DFT results

Formula; Space group; System; Method; Remark; Calculated band gap [eV]; lab value
LiY₂AuO₂Te₂; P4̄m2; +2.4% uniaxial strain along [100], other dimensions held; HSE06 hybrid DFT; -; 1.34; -
TiWGe; P6̄2m; -; DFT (PBEsol); -; 0.00; -
RbAgSe; P6₃/mmc; on the lattice of RbAgS; r2SCAN meta-GGA; -; 0.63; -
ZnCd₂S₂Se; P1; -; HSE06 hybrid DFT; -; 1.40; -
SnCd₃STe₃; Pm; on the lattice of SnGe3STe3; r2SCAN meta-GGA; -; 0.00; -
CaHg2; C2/m; -; r2SCAN-L; doubtful; 0.00; -
Mg3N2; P63/mmc; -; revPBE0; -; 3.23; Mg3N2 (anti-bixbyite, Ia-3): band gap = 2.8 eV
BS; Fmm2; -; r2SCAN+D4; -; 2.26; BS (rhombohedral (r-BS), R-3m): optical gap = 3.1 eV (powder, absorption onset at 400 nm, p-type, UV-vis absorption)
CdPbSe2; Pmc21; -; SG4; -; 1.05; -
BaLiSn; P6₃/mmc; -; HSEsol+SOC; -; 0.00; -
WNi₄; I4/m; +2.4% uniaxial strain along [110]; r2SCAN meta-GGA; -; 0.00; -
BaIrRhC₂; I4̄m2; on the lattice of BaIrRhB2; r2SCAN meta-GGA; -; 0.00; -
kotulskite (PdTe); P6₃/mmc; -; sX-LDA; -; 0.00; band gap = 0 eV (NiAs type, a metal, no gap)
K2ThPbSeS3; Pm; -; HSE06 hybrid DFT; -; 2.53; -
CdZn₂In₂O₆; R3m; -; HSE06 hybrid DFT; -; 2.07; -
W₂IrNi; Pmm2; -1.5% uniaxial strain along [100]; HSE06 hybrid DFT; -; 0.00; -
FeCoS₂; P4̄m2; -; HSE06 hybrid DFT; -; 0.00; -
Na₂BiH; I4mm; -; M06-HF; -; 5.28; -
Cs₂Ag₂ZrS₄; C222; -; DD-r2SCANH+SOC; -; 3.88; -
chalcopyrite AgGaS2; I-42d; -1.2% uniaxial strain along [110]; HSE06 hybrid DFT; -; 2.23; unstrained AgGaS2 (I-42d): band gap = 2.73 eV (direct)
BaGa₃In; I4mm; -; HISS; -; 0.00; -
Ta₂MoN₃; R32; -; HSE06 hybrid DFT; -; 0.00; -
Ca₄TeSe₃; Pm3̄m; -; HSEsol+SOC; -; 2.51; -
SnSi₇; Amm2; +2.25% uniaxial strain along [001]; HSE06 hybrid DFT; -; 0.63; -
NiCuSb₂; P3̄m1; +2% biaxial strain in the (11-20) plane, other dimensions held; HSE06 hybrid DFT; -; 0.00; -
In₃AlP₃As; Pmm2; -; r2SCAN meta-GGA; -; 1.26; -
LuMoN3; Cmcm; on the lattice of BiMoN3; HSE06 hybrid DFT; -; 1.29; -
BeZn₂CdSe₄; P4̄2m; -; PBEsol+U; -; 1.43; -
AuAgSe₄; P2/c; -; DFT-LDA; -; 0.00; -
Be2MgHgSe4; I-4; -; SOGGA11-X; -; 4.35; -
2H-SnS₂; -; at 1.5 GPa; rev-vdW-DF2; -; 0.98; SnS2 (P-3m1) at ambient pressure: band gap = 2.28 eV (single crystal, XPS and inverse photoemission)
Si2CGe; Fmm2; -; rSCAN; -; 0.00; -